Compound	Space group	System	expt.	Theory	Result
ordered Cs₂Cd₀.₅Zn₀.₅Ge	#12	-3% biaxial strain in the (001) plane	-	r2SCAN	unit cell dimension a 7.917 angstrom; lattice parameter b 11.34 angstrom; lattice constant c 6.960 angstrom; density 4.544 g/cc; mean nearest-neighbour (NN) spacing 3.127 angstrom; distance from germanium to the closest atom in its first coordination shell 2.400 angstrom
VAu2	Cmcm	-	a = 8.482, b = 4.81, c = 4.684 Å (diffraction, on the paper's own axes)	PBEsol	unit cell dimension a 8.417 angstrom; lattice parameter b 4.779 angstrom; lattice constant c 4.779 angstrom; density 15.37 g/cc